First-principles data

1. CuHg2BS4 (I-4): DFT-HSE06 atomic volume 19.3 A^3/atom
2. InB3Sb2As2 (Cm): DFT-PBEsol atomic volume 18.7 A^3/atom
3. InTlBa2Br5Cl (P1): DFT-PBEsol atomic volume 40.0 A^3/atom
4. HgLaS2 (Pmma): HISS atomic volume 25.4 A^3/atom
5. La2Au (P-3m1): DFT-r2SCAN atomic volume 33.1 A^3/atom
6. HfRhPtSi (I-4m2): DFT-PBEsol atomic volume 15.1 A^3/atom
7. Mg4Sr (Fmmm): DFT-r2SCAN atomic volume 29.9 A^3/atom; vs measured: Mg4Sr (P63/mmc): volume = 30.15 Å³/atom (diffraction)
8. WRuP2 (P6_3/mmc): r2SCAN+rVV10 atomic volume 14.2 A^3/atom